Simulation summary

- CaAg2Cd9 (space group I41/amd): r²SCAN formation energy of the most stable exchange antisite pair 0.13 eV
- Dy$_5$Si$_2$BO$_{13}$ (space group #11): the study of doping limits (r²SCAN, against HSE06's band edges) p-type Fermi-level pinning energy above the valence-band maximum 1.64 eV, CBM energy minus n-type Fermi-level pinning energy 1.90 eV
- Dy2PdZn16 (space group R3m, No. 160), (0001) facet: r²SCAN (remark: on the DyZn3 side of (0001), C next to Dy, H to Dy and Zn) dissociation barrier of adsorbed CH$_4$ (r2SCAN) 1.42 eV, DFT-r2SCAN reaction barrier for CH$_4$ dissociation starting from the free molecule and clean surface 1.245 eV, DFT-r2SCAN transition-state energy for bond cleavage in CH$_4$ 1.25 eV
- ScHf6N8 (space group Fm-3m): r²SCAN smallest principal value of the plasma frequency tensor 5.43 eV, highest Drude plasma frequency along any direction 5.43 eV, a-axis plasma frequency 5.43 eV, ħω_p,b 5.43 eV, unscreened plasma frequency along c 5.43 eV, rms electron velocity at the Fermi level 10.14 10⁵ m/s
- Ba4InSbO8 (space group Cmmm): PBEsol calculated minimum direct energy gap 2.76 eV
- CaZn15V16O48 (space group P1): HSE06 volumetric mass density 4.96 g/cm^3, signed distance to the hull of all other phases (positive above) 80 meV/atom
- Ti$_2$GeSi (space group #11): r²SCAN rigidity modulus 92 GPa, Young modulus 227 GPa
- Li2Ba2Zn15 (space group R-3m): r²SCAN+rVV10 volumetric mass density 6.40 g/cm^3, signed distance to the hull of all other phases (positive above) 58 meV/atom, energy of cohesion 1.91 eV per atom, density of states at the Fermi energy 0.36 per eV per atom
- AlNiNb (2 1 3) (space group #38): r²SCAN surface energy γ 2.40 J m-2
- Rh$_3$LuB (2 2 1) (space group #221): r²SCAN surface energy γ 2.44 J m-2
- SnCdSb$_2$ (space group #122): HSE06+D3 average volume per atom 33.1 Å3/atom
- Zn$_2$CaAs$_2$ (space group #164): r²SCANh calculated energy gap 1.38 eV
- Sc$_6$TeO$_{12}$ (0001) (space group #148): r²SCAN valence band maximum below the vacuum level 7.01 eV
- orthorhombic HfSrO$_3$ (space group #62): DD-RSH-CAM with spin-orbit coupling calculated energy gap 7.18 eV; vs observed: HfSrO3 (Pnma): band gap 6.1 eV (film, spectroscopic ellipsometry)
- Cr$_{47}$C$_{48}$Se (space group #189), non-spin-polarized: r²SCAN ΔE$_f$ 0.16 eV per atom
- Zn$_8$Hg$_7$SrS$_{16}$ (space group #1): r²SCANh magnetization M 0.00 Bohr magnetons per atom